{"formula": "garnet-type Co3Al2Si3O12", "xc": "rVV10", "bulk modulus [GPa]": 170}
{"formula": "wurtzite BeO", "sg": "P63mc, no. 186", "xc": "r²SCAN+rVV10", "bulk modulus [GPa]": 228, "experiment": "bulk modulus = 220.1 GPa (adiabatic)"}
{"formula": "Cd2 O4 Si1", "sg": "Fddd, no. 70", "xc": "DFT-r2SCAN", "bulk modulus [GPa]": 129, "experiment": "bulk modulus = 119.2 GPa (single crystal, 298 K, single-crystal X-ray diffraction in a diamond-anvil cell to 9.51 GPa)"}
{"formula": "Rh1 Sb3", "sg": "Im-3, no. 204", "xc": "revPBE+D3", "bulk modulus [GPa]": 102, "experiment": "bulk modulus = 95 GPa (skutterudite)"}
{"formula": "Y-124 (Ba2YCu4O8)", "xc": "rVV10, Reuss's bound, as under hydrostatic pressure", "bulk modulus [GPa]": 105, "experiment": "bulk modulus = 106 GPa (Birch equation fit to low-pressure data, with B'=39, neutron diffraction under pressure)"}
{"formula": "fluorite EuF2", "xc": "revPBE+D3", "bulk modulus [GPa]": 62, "experiment": "bulk modulus = 64.4 GPa (fluorite, 300 K, adiabatic, ultrasonic pulse)"}
{"formula": "portlandite Ca(OH)2", "xc": "SCAN, Reuss's bound, as under hydrostatic pressure", "bulk modulus [GPa]": 43, "experiment": "bulk modulus = 31.6 GPa (single crystal, Brillouin scattering)"}
{"formula": "Cr2AlC MAX phase", "sg": "P63/mmc", "xc": "DFT-r2SCAN", "bulk modulus [GPa]": 167, "experiment": "bulk modulus = 138 GPa (sound velocities)"}
{"formula": "BN", "sg": "F-43m", "xc": "rVV10", "bulk modulus [GPa]": 361, "experiment": "bulk modulus = 400 GPa (zinc blende, 300 K, adiabatic, derived from elastic constants)"}
{"formula": "DyVO4", "sg": "I41/amd", "xc": "DFT-PBE", "bulk modulus [GPa]": 129, "experiment": "bulk modulus = 118 GPa (powder, high-pressure X-ray diffraction in boron nitride)"}
{"formula": "rhombohedral LaAlO3", "sg": "R-3c, no. 167", "xc": "vdW-DF3-opt2", "bulk modulus [GPa]": 192, "experiment": "bulk modulus = 190 GPa"}
{"formula": "Te1 Zn1", "xc": "r²SCAN+rVV10", "bulk modulus [GPa]": 52, "experiment": "bulk modulus = 51 GPa"}
{"formula": "La2Zr2O7 pyrochlore", "xc": "B3LYP", "bulk modulus [GPa]": 163, "experiment": "bulk modulus = 168 GPa (powder, synchrotron XRD in a diamond anvil cell)"}
{"formula": "Ti2CS MAX phase", "xc": "rev-vdW-DF2", "bulk modulus [GPa]": 187, "experiment": "bulk modulus = 145 GPa (sound velocities)"}
{"formula": "Al1 As1", "xc": "PBEsol, Reuss's bound at 300 K, on the crystal relaxed again in that", "bulk modulus [GPa]": 71, "experiment": "bulk modulus = 77 GPa (zincblende)"}
{"formula": "quartz-type GaAsO4", "xc": "revPBE", "bulk modulus [GPa]": 34}